{"formula": "InAgTi", "sg": "#63", "xc": "DFT (r2SCAN)", "V/N [Å^3/atom]": 18.7}
{"formula": "Sc₄PbC₂Bi", "sg": "#187", "xc": "DFT (r2SCAN)", "V/N [Å^3/atom]": 18.8}
{"formula": "MoCa₂N₃", "sg": "#2", "xc": "DFT (r2SCAN)", "V/N [Å^3/atom]": 15.1}
{"formula": "C₆H₄CuN₂O₁₀", "sg": "#15", "experimental value": "volume 10.21 Å³/atom (293 K, diffraction)", "xc": "r²SCAN+rVV10", "V/N [Å^3/atom]": 9.6}